DFT results

crystal; symmetry; system; theory; theoretical lowest direct bandgap [eV]; lab value
In2GaAlSb4; P-4m2; +1.2% isotropic strain within the (001) plane; mBJ; 0.718; -
InAlP2; P3m1; -; PBEsol; 1.094; In0.5Al0.5P (zincblende random alloy, F-43m): smallest direct gap = 2.6 eV (film, low-temperature optical absorption)